Calculated properties

MgSiTe3, sheet | DFT-PBE | calculated bandgap energy 0.00 eV
ordered W0.5Mo0.5 (Cmme), biaxially strained by -0.75% in the (001) plane | DFT-PBEsol | DOS near E_F (about ±0.2 eV) 0.544 states/eV per atom | Fermi-surface average of v_F 7.480 10⁵ m/s | E_strained − E_unstrained 3.121 meV per atom | average in-plane stress (tensile positive) -3.970 GPa
Re6IrPd (P-6m2) | DFT (LDA) | calculated bandgap energy 0.00 eV
defect chalcopyrite HgAl2Se4, biaxially strained by -1.5% in the (110) plane | DFT-PBEsol | mean atomic volume 24.9 Å³/atom; vs lab value: unstrained HgAl2Se4 (I-4): volume 24.99 Å³/atom (diffraction)
MoSSe (P-6m2), biaxially strained by -2.4% in the (0001) plane, cell otherwise fixed | PBE+D3(BJ) (remark: without LO-TO splitting) | highest-frequency Γ mode without LO–TO splitting 467 cm⁻¹; vs lab value: MoSSe (Janus 2H-type monolayer, P3m1): highest zone-centre phonon 444 cm⁻¹ (monolayer, 10 K, Raman)
cobalt aluminide (P2_13), uniaxial strain ε = -0.5% along [001] | SevenNet-l3i5 (machine-learned potential) | E_strained − E_unstrained 0.182 meV per atom | uniaxial stress σ (positive in tension) -0.946 GPa
BaSr2Ti3O9 (P-3m1) | DFT-r2SCAN | electron band mass 0.61 m₀
AgBiSbI (R3m) | r²SCAN+D4 | mean atomic volume 31.5 Å³/atom